{"formula": "ZrW2", "sg": "P6_3/mmc", "xc": "r2SCAN+SOC", "atomic volume [A^3/atom]": 18.5, "lab value": "ZrW2 (Fd-3m): volume = 18.40 Å³/atom (diffraction)"}
{"formula": "Ca2AuO2Br(11-20) surface", "sg": "R-3m", "case": "3.8 Å thick film", "xc": "r2SCAN", "E_vac − E_CBM [eV]": 1.55}